DFT results

At the r2SCAN+rVV10 level, Ga₂InN₃ (Cmc2₁, #36) shows an atomic volume of 13 Å^3/atom.
At the DFT-r2SCAN level, Sn₂Ru₄TaY (I4₁/amd, #141) shows an atomic volume of 17 Å^3/atom.
At the DFT-r2SCAN level, SnHfO₄ (Pc, #7) shows an atomic volume of 12 Å^3/atom.
According to r2SCAN+U, V₃Nb₆O₁₁ (R3̄m, #166) has an atomic volume of 12 Å^3/atom.
According to DFT-r2SCAN, IrO₃ (R3̄c, #167) has an atomic volume of 11 Å^3/atom.
According to r2SCAN+rVV10, As2Te2Se (R-3m) has an atomic volume of 27 Å^3/atom.
According to HSE06+D3, TiBaK₂O₄ (Pnma, #62) has an atomic volume of 17 Å^3/atom.
According to DFT-r2SCAN, Si₃Te₂O₁₂ (R3̄, #148) has an atomic volume of 13 Å^3/atom.
According to DFT-r2SCAN, Al₂In₄AgLi₅Te₁₂ (C2, #5) has an atomic volume of 32 Å^3/atom.
At the r2SCAN+rVV10 level, GaAlSi2As2 (P3m1) shows an atomic volume of 22 Å^3/atom.
According to r2SCANh, GaGe₂Si₂As (P2₁2₁2₁, #19) has an atomic volume of 22 Å^3/atom.
At the PBE0 level, CsReO4 (R3) shows an atomic volume of 24 Å^3/atom.
According to DFT-r2SCAN, AlCs₈O₄ (I4/mcm, #140) has an atomic volume of 53 Å^3/atom.
At the r2SCAN+rVV10 level, Zn₅Cd₃Br₁₆ (C2, #5) shows an atomic volume of 30 Å^3/atom.
When As2S3 (P21/c) is measured, the volume is 23.14 Å³/atom (diffraction). According to HSE06+D3, As₂S₃ (P2₁/c, #14) has an atomic volume of 22 Å^3/atom.
At the DFT-r2SCAN level, Ta₅Ti₇C₉ (Cm, #8) shows an atomic volume of 12 Å^3/atom.
According to r2SCAN+rVV10, AcSb2 (C2/m) has an atomic volume of 33 Å^3/atom.
At the r2SCAN+rVV10 level, CdHgAsBr (P2/m, #10) shows an atomic volume of 29 Å^3/atom.
According to r2SCAN+U, Ta₂GaFeCdCu₃O₁₂ (P1̄, #2) has an atomic volume of 11 Å^3/atom.
According to DFT-PBEsol, GaNaRb₄P₂ (Ibam, #72) has an atomic volume of 41 Å^3/atom.
According to r2SCAN+U, Sr2CaMn6O9 (Immm) has an atomic volume of 13 Å^3/atom.
In the lab, Cs4SiTe4 (P-43n) shows a volume of 47.64 Å³/atom (293 K, diffraction). According to r2SCAN+rVV10, Cs₄SiTe₄ (P4̄3n, #218) has an atomic volume of 48 Å^3/atom.
Experimentally, MgS (Fm-3m) has a volume of 17.61 Å³/atom (diffraction). According to DFT-r2SCAN, zinc-blende MgS has an atomic volume of 23 Å^3/atom.
At the DFT-r2SCAN level, AlFe₂Si (Fm3̄m, #225) shows an atomic volume of 11 Å^3/atom.
Measurements on In2CaS4 (Fd-3m) find a volume of 22.33 Å³/atom (diffraction). At the SCAN level, In₂CaS₄ (Cccm, #66) shows an atomic volume of 25 Å^3/atom.
At the DFT-r2SCAN level, Ti₂Al₂BiY₂RbO₁₂ (Cm, #8) shows an atomic volume of 11 Å^3/atom.
According to r2SCAN+D4, TiHfSi₂Te₂ (P4mm, #99) has an atomic volume of 21 Å^3/atom.
According to DFT-PBEsol, AlPd₄Li₃ (Im3̄m, #229) has an atomic volume of 13 Å^3/atom.
At the DFT-r2SCAN level, W₂Ti₄FeSi₄N₁₃ (P2₁/m, #11) shows an atomic volume of 10 Å^3/atom.
According to DFT-r2SCAN, AlCr₄SiB₄ (P2/m, #10) has an atomic volume of 9 Å^3/atom.
At the r2SCAN+rVV10 level, W₄SiTe₈ (F4̄3m, #216) shows an atomic volume of 25 Å^3/atom.
At the DFT-HSE06 level, RbGaSi7P2 (P21/m) shows an atomic volume of 22 Å^3/atom.